Simulation summary

Nb3TaS8 (space group P2/m), +0.75% (001) biaxial strain by DFT-PBE => volume 19.9 Å3/atom
rutile-type nickel(II) fluoride, +0.8% (001) biaxial strain by DFT (r2SCAN) => volume 11.1 Å3/atom; vs observed: unstrained NiF2 (P42/mnm): volume 11.11 Å³/atom (diffraction)
InGaPAs (space group Pmm2) by DFT (LDA) => volume 23.4 Å3/atom
Ti2NbAlC2 (space group P3m1), at 12 GPa by DFT-PBE => volume 12.3 Å3/atom
Cd3PBi (space group Cmme) by DFT-PBEsol => volume 25.8 Å3/atom
SnFeIr2 (space group Fm-3m) by PET-OMat-S (machine-learned potential) => volume 15.6 Å3/atom
SiSn (space group R-3m) by PET-OMat-S (machine-learned potential) => volume 27.6 Å3/atom
Ga5InN5Sb (space group P3m1) by MACE-MPA-0 (machine-learned potential) => volume 15.2 Å3/atom